First-principles data

NiCu (Cmmm), at 12 GPa
functional: WC
average band velocity magnitude at EF: 3.423 10⁵ m/s

ScInN2 (R-3m)
functional: PET-OMat-S+D3(BJ) (machine-learned potential)
remark: without LO-TO splitting
highest Γ-point phonon frequency: 567 cm^-1

Hf4TiSe10, sheet
functional: DFT-r2SCAN
electron affinity (EA): 5.34 eV

Cd₂HgZn₃S₆ (P3m1)
functional: DFT-PBEsol
formation energy per atom: -0.61 eV/atom

AuHO (Aem2), -2.4% biaxial strain in the (100) plane
functional: PBE+D3(BJ)
atomic volume: 12.3 Å³ per atom

In₄PAsSb₂ (R3m), -1.5% biaxial strain in the (0001) plane
functional: DFT-PBE
relative change in the (0001) interplanar spacing: 0.856 %

hcp nickel (P6₃/mmc), at 4.5 GPa
functional: DFT-PBEsol
atomic volume: 10.2 Å³ per atom
experimental value: Ni (Fm-3m) at ambient pressure: volume 10.94 Å³/atom (diffraction)

cubic BaZrO3 (Pm-3m), started as P4mm
functional: DFT-PBEsol
computed smallest direct gap: 3.328 eV
experimental value: smallest direct gap 4.86 eV (cubic perovskite, UV-visible transmittance)

Co₃Sn₂S₂ (R3̄m), +1% biaxial strain in the (0001) plane, other dimensions held
functional: DFT-PBE
highest spin moment of any atom: 0.364 μB
elastic strain energy: 2.012 meV per atom
direction-averaged in-plane stress σip (positive for tension): 2.258 GPa
experimental value: unstrained Co3Sn2S2 (rhombohedral shandite-type, kagome Co layers, R-3m): ordered moment 0.32 μB (single crystal, for Co, 2 K, bulk magnetization)

GaAlAsSb (R3m), +1.5% shear strain between [1-100] and [11-20]
functional: DFT-PBEsol
elastic strain energy: 0.688 meV per atom
stress in shear: 0.574 GPa

KTiOTe (Pmm2), -2% biaxial strain in the (010) plane
functional: DFT-PBE
atomic volume: 26.9 Å³ per atom

CsH2PO4 (P21/m), +2.25% shear strain between [001] and [010]
functional: DFT-PBEsol
elastic strain energy: 0.200 meV per atom
stress in shear: 0.196 GPa

Li₆NbAsO₈ (P2), +1% uniaxial strain along [010]
functional: DFT-PBEsol
computed energy gap: 3.16 eV

Fe3Si (Pm-3n)
functional: DFT-PBE
atomic volume: 11.4 Å³ per atom
experimental value: Fe3Si (Fm-3m): volume 11.24 Å³/atom (diffraction)

InGaSe₂, 2D slab
functional: PBEsol+SOC
computed smallest direct gap: 1.553 eV

Ni₃Ag₂Cu (P3m1)
functional: DFT-PBE
atomic volume: 13.5 Å³ per atom

ScInGaAlS₆ (R3)
functional: DFT-PBE
atomic volume: 20.1 Å³ per atom

Co₃Ni₄Sn₄ (P3m1)
functional: DFT-r2SCAN
computed energy gap: 0.00 eV

Ag₂Co₂AlGaO₆ (Pmm2), -1.2% biaxial strain in the (001) plane
functional: DFT-PBE
remark: not the ground state
computed energy gap: 0.00 eV

hexagonal barium iodide
functional: PET-MAD-S 1.6+D3(BJ) (machine-learned potential)
atomic volume: 41.3 Å³ per atom
experimental value: BaI2 (Pnma): volume 42.18 Å³/atom (diffraction)

KSrNbTaO₆ (F4̄3m)
functional: revTPSS
electronic density of states near the Fermi level (within about 0.2 eV): 0.170 states/eV per atom

HfO₂ (hafnium oxide) (P3₁21)
functional: AM05+U
computed energy gap: 4.72 eV
experimental value: HfO2 (monoclinic, P21/c): band gap 5.7 eV

GdZnPO (R-3m), +1% uniaxial strain along [1-100]
functional: DFT-PBEsol
atomic volume: 16.5 Å³ per atom

AlNO4 (P3121)
functional: DFT-PBEsol
remark: without LO-TO splitting
highest Γ-point phonon frequency: 1046 cm^-1

BaNCTeCl (P2₁/m), +2.4% biaxial strain in the (100) plane
functional: PET-OMat-S (machine-learned potential)
elastic strain energy: 2.048 meV per atom
direction-averaged in-plane stress σip (positive for tension): 0.494 GPa

Fe₂Mo (P6₃/mmc), -1% uniaxial strain along [11-20]
functional: DFT-PBE
remark: doubtful
cell length c: 7.811 Å
density: 9.426 g/cm³
mean nearest-neighbour distance: 2.432 Å
minimum first-shell distance around Mo: 2.707 Å
longest Mo bond length in the first coordination shell: 2.911 Å
mean transverse normal strain: 0.277 %
experimental value: unstrained Fe2Mo (P63/mmc): a = 4.745, c = 7.734 Å (powder)

Hg₄S₂SeTe (P1), Cm order with 46% unlike pairs
functional: DFT-PBEsol
computed energy gap: 0.00 eV

ZnTe (zinc telluride)
functional: DFT (LDA)
density: 5.916 g/cm³
mean nearest-neighbour distance: 2.601 Å
lattice parameter along the a axis: 6.006 Å
mean distance d_avg of the 4 nearest atoms from the Zn site: 2.601 Å
experimental value: density 5.636 g/cm³ (300 K), a = 6.104 Å (300 K)

TlSe (F-43m)
functional: DFT-PBE
incompressibility: 26 GPa
experimental value: TlSe (TlSe type (TlSe I), I4/mcm): bulk modulus 26.8 GPa (polycrystal, 298 K, high-pressure X-ray diffraction)

LaMnFeGe2 (I-4m2), +4.5% uniaxial strain along [110]
functional: MACE-MPA-0 (machine-learned potential)
atomic volume: 18.6 Å³ per atom

GeTiO4 (Cmmm)
functional: DFT-PBEsol
remark: without LO-TO splitting
highest Γ-point phonon frequency: 799 cm^-1

BaSrHf₂O₆ (P4/mmm)
functional: DFT-PBE
atomic volume: 14.5 Å³ per atom